Calculated properties

## Cd₃BeO₄ [Pmn2₁, orthorhombic], pH: 7
a Pourbaix diagram (r2SCAN, with tabulated energies of ions and oxides) results
aqueous decomposition free energy ΔG_pbx at 1.23 V and pH 7: 0.26 eV/atom
fraction of atoms, not counting oxygen and hydrogen, that pass into solution or the gas phase at pH 7 and a potential of 1.23 V: 75 %
volume ratio of oxygen-containing solid products to the parent phase at pH 7 and 1.23 V: 0.1

## BaAg₂SnS₄ [I4̄2m, tetragonal]
hybrid DFT (HSE06) results
theoretical bandgap: 1.31 eV
experiment: BaAg2SnS4 (orthorhombic, I222): band gap 1.77 eV (single crystal)

## Ba₃MgRu₂O₉ [P6₃/mmc, hexagonal]
DFT (r2SCAN) results
atomic volume: 13.6 A^3/atom

## CrPt₂ [I4/mmm, tetragonal], spin-restricted
DFT (r2SCAN) results
theoretical bandgap: 0.00 eV